Computed values

In2Ba2Se5 (Pbca) by optB86b-vdW => energy of formation -1.3 eV per atom
α-GaAgO2 by vdW-DF3-opt2 => energy of formation -1.4 eV per atom
SrAuSi3 (I4mm) by LAK => energy of formation -0.2 eV per atom
Co3CeB2 (P6/mmm) by revPBE => spin moment of Ce 0.00 μB, spin moment of Co 0.00 μB
Ba4Ge3S9Cl2 (P63) by HSE06+D3 => theoretical band gap 3.8 eV [expt.: band gap = 2.91 eV (hexagonal)]
Al2Ca3Si3O12 (Ia-3d) by r2SCAN0 => elastic constant C33 343 GPa, elastic constant C44 110 GPa, elastic constant C66 110 GPa [expt.: C44 = 102.9 GPa (grossular garnet, single crystal, 300 K)]
CuSO4 (Pnma) by revPBE (remark: it relaxed far from the starting structure; of the electrons alone, at long wavelengths) => refractive index 2.57, birefringence 0.545 [expt.: refractive index = 1.733 (at 589 nm, 298 K)]
HoFeO3 (Pnma) by r2SCAN+D3 (remark: 4f moments left out) => spin moment of Fe 3.79 μB [expt.: ordered moment = 4.6 μB (for Fe, 43 K)]
1:2 ordered perovskite Ta2MgBa3O9 by r²SCAN => volume 14 Å³ per atom [expt.: volume = 13.65 Å³/atom (diffraction)]
orthorhombic CuTe by r²SCAN => cohesive energy 3.16 eV per atom [expt.: cohesive energy = 578 kJ/mol (heats of formation)]
rutile FeF2 by MS2 => energy of formation -2.0 eV per atom [expt.: formation enthalpy = -168.7 kcal/mol (298 K)]
ZnNd2BaO5 (I4/mcm) by r2SCAN+D3 => static permittivity 23 [expt.: static permittivity = 22.6 (ceramic, microwave frequency)]
β-NaFeO2-type GaLiSe2 by HSE06 => theoretical least direct gap 3.19 eV [expt.: band gap = 3.65 eV (single crystal, 298 K)]
SmK3As2S8 (C2/c) by PBE+D3 => volume 27 Å³ per atom [expt.: volume = 27.49 Å³/atom (220 K, diffraction)]
TiBr2 (P-3m1) by LDA => spin moment of Ti 0.05 μB
Ba (Im-3m) by BLYP => isotropic shear modulus 4.71 GPa, isotropic Young's modulus 11.9 GPa, isotropic Poisson's ratio 0.264, elastic constant C11 10.6 GPa, elastic constant C12 7.3 GPa, elastic constant C13 7.3 GPa [expt.: shear modulus = 4.86 GPa (A2, 298 K), Young's modulus = 13 GPa (bcc), Poisson's ratio = 0.276 (bcc (A2)), C11 = 12.6 GPa (single crystal), C12 = 8 GPa (single crystal)]
2H-MoSe2 (P63/mmc) by vdW-DF-cx => isotropic shear modulus 38.1 GPa, isotropic Young's modulus 91.6 GPa, isotropic Poisson's ratio 0.203, elastic constant C11 185 GPa, elastic constant C12 42.4 GPa, elastic constant C13 12.4 GPa [expt.: C11 = 191 GPa (single crystal, micro-Brillouin light scattering), C12 = 49 GPa (single crystal, micro-Brillouin light scattering)]
B2 FeTi by rev-vdW-DF2 => isotropic shear modulus 99.4 GPa, isotropic Young's modulus 256 GPa, isotropic Poisson's ratio 0.289, elastic constant C11 401 GPa, elastic constant C12 104 GPa, elastic constant C13 104 GPa [expt.: C11 = 310 GPa (B2 (CsCl type), ultrasonic resonance and velocity), C12 = 86 GPa (B2 (CsCl type), ultrasonic resonance and velocity)]
FeBaF4 (Cmc21) by r²SCAN => theoretical least direct gap 1.40 eV
monoclinic double perovskite NbYbSr2O6 by r2SCAN+rVV10, corrected for spin-orbit coupling => energy of formation -3.4 eV per atom
FeDyO3 (Pnma) by PBE+D3 => energy of formation -2.5 eV per atom [expt.: formation enthalpy = -1379 kJ/mol (compiled experimental thermochemistry)]
ThMn12-type Be12Ti by BEEF-vdW => net moment 0.0 μB per atom
CsCl-type CsI (Pm-3m) by BLYP => lattice constant a 4.822 Å [expt.: a = 4.567 Å (293 K, X-ray powder diffraction)]
xenotime YPO4, at the r2SCAN geometry by r2SCAN with its own U and V => theoretical band gap 6.9 eV [expt.: optical gap = 8.55 eV (powder, 7 K, exciton peak in VUV luminescence excitation spectrum)]